Calculated properties

tetragonal Al2CuRe2 (I4/mmm) by r²SCAN+rVV10 → formation energy from the elements -0.27 eV/atom
orthorhombic BeLi6O4 (Cmcm), temperature: 300, bands: hse06, carriers: holes, doping: 19 by derived from HSE06 and from r²SCAN's bands fitted to HSE06's (with spin-orbit coupling) → calculated band gap including spin-orbit coupling 7.06 eV
chalcopyrite CaGeN2 by LDA → formation energy from the elements -0.95 eV/atom
rhombohedral Mg2Li5N3 (R-3m) by r²SCAN → volume 10.4 A^3/atom
tetragonal NiCaGeH (P4/nmm), wavelength: 633, thickness: 10 by r²SCAN, for the best-conducting or the mean polarisation → lowest plasmon excitation energy (polarization-averaged or polarized along the best-conducting direction) 14.79 eV
AlSeBr (Pca21) by r²SCAN+rVV10 → ρ 3.69 g/cm³, ΔE vs. competing phases -14 meV atom⁻¹, E_coh per atom 3.76 eV/atom [expt.: AlSeBr (monoclinic, P21/m): density 2.98 g/cm³]
CaMgGa (Pnma) by r²SCAN → width of the hyperbolic energy window 0.00 eV, C* 5, color coordinate L* 83, red–green coordinate a* 2, CIELAB b* 4, smallest principal plasma frequency ħω_p 3.11 eV
orthorhombic Zn2Y (Imma) by GGA-PBEsol → net magnetic moment μ 0.00 Bohr magnetons per atom
tetragonal Pb2Pd (I4/mcm) by r²SCAN → α_sol (flat surface) 29 %, quasi-static Q_LSPR (−ε1/ε2) at 633 nm 0.65, R at 633 nm 69 %, T_vis (daylight, 10 nm thick film) 20 %, reflectivity difference ΔR between polarisations at λ = 633 nm 6 points, second-highest principal plasma energy divided by the highest 1
LaThTaO6 (P321) by r²SCAN, of the electrons alone, at long wavelengths → refractive index 2.075, birefringence Δn 0.001
orthorhombic TiB2O5 (Pnna) by r²SCAN+rVV10 → net magnetic moment μ 0.00 Bohr magnetons per atom
orthorhombic Al5Ni3Mo4B4 (Pmm2) by r²SCAN → K0 211 GPa
monoclinic TaNaTe2 (P2_1/m) by r²SCAN+rVV10 → net magnetic moment μ 0.00 Bohr magnetons per atom
BIBO (bismuth triborate) by r²SCAN+D3 → volume 11.0 A^3/atom [expt.: volume 11.13 Å³/atom (diffraction)]
trigonal iridium oxide (P-3m1) by r²SCAN → formation energy from the elements -0.65 eV/atom [expt.: IrO2 (P42/mnm): formation enthalpy -241.5 kJ/mol (298 K)]
tetragonal TlC2N2 (I4_1/a) by r²SCAN → volume 21.2 A^3/atom
K3PdC2F (P4/mmm) by HSE → calculated direct gap Eg^dir 1.89 eV
Tm2O2S (P-3m1) by r²SCAN → volume 15.5 A^3/atom [expt.: volume 15.83 Å³/atom (diffraction)]
tetragonal Ta2ScC2N (P4/nmm) by r²SCAN+rVV10 → transport spin polarisation Pt (negative for minority spin) 0.0 %, rms electron velocity at the Fermi level 7.66 10⁵ m/s, lowest plasma frequency ωp along any direction 5.26 eV, ρλ figure of merit 9.9 10⁻¹⁶ Ω m², resistivity × electron MFP, best axis 8.9 10⁻¹⁶ Ω m², ρ × λ (worst-case axis) 12.8 10⁻¹⁶ Ω m²
orthorhombic DyCsSiS4 (P2_12_12_1) by r²SCAN → volume 27.1 A^3/atom [expt.: volume 26.71 Å³/atom (diffraction)]
Mg3Ti5C2O4 (P3m1) by r²SCAN → calculated band gap 0.00 eV
LaScGeH (I4/mmm) by GGA-PBEsol → line resistivity at 8 nm linewidth and 300 K (square cross-section) 53.7 μΩ·cm
tetragonal Li2NaSb (I-4m2) by HSE → calculated direct gap Eg^dir 1.59 eV
LiPtBi (F-43m) by r²SCAN → width of the hyperbolic energy window 0.00 eV, C* 30, color coordinate L* 84, red–green coordinate a* 2, CIELAB b* 30, smallest principal plasma frequency ħω_p 6.49 eV
orthorhombic potassium tetrabromoaluminate (P2_12_12_1) by r²SCAN → formation energy from the elements -1.59 eV/atom
orthorhombic Sn2SCl2 (Fdd2) by r²SCAN → ρ 3.90 g/cm³, E_coh per atom 3.21 eV/atom
trigonal CoNi2RbO6 (P-31m), temperature: 300 by Boltzmann equation in r²SCAN+U → r2SCAN+U BTE lattice thermal conductivity κ_lat at 300 K, averaged over x, y and z 40.64 W m⁻¹ K⁻¹, coherence fraction κC/κL at 300 K (r2SCAN+U, BTE) 2 %
tetragonal Al2Ir3Mg2 (I4/mmm) by r²SCAN → lowest principal value of ρe-ph at 300 K from the r2SCAN functional 2.58 μΩ·cm, ratio of the largest to the smallest principal resistivity calculated with r2SCAN 1.58, r2SCAN electron-phonon resistivity at 77 K in the Ziman approximation 0.38 μΩ·cm, r2SCAN relative temperature coefficient of the electron-phonon resistivity, d(ln ρ)/dT, at 300 K 0.39 % per K, Drude relaxation time at 300 K 63.8 fs, plasma energy ħω_p (r2SCAN) 5.11 eV
orthorhombic BiCs2Cl3F2 (Cmcm) by r²SCAN+rVV10 → formation energy from the elements -2.24 eV/atom
B2 HgLi by r²SCAN+rVV10 → width of the hyperbolic energy window 0.00 eV, C* 3, color coordinate L* 90, red–green coordinate a* 1, CIELAB b* -3, smallest principal plasma frequency ħω_p 8.53 eV
tetragonal PdBeS2 (P4_2/mmc), temperature: 300, bands: hse06, carriers: holes, doping: 19 by derived from HSE06 and from r²SCAN's bands fitted to HSE06's (with spin-orbit coupling) → calculated band gap including spin-orbit coupling 1.69 eV
monoclinic Cr2NiSe2S2 (C2/m) by r²SCAN → largest atom-resolved magnetic moment 2.81 μ_B, spontaneous magnetization 0.00 T, energy advantage of parallel spin alignment over the best alternative arrangement -19 meV per magnetic atom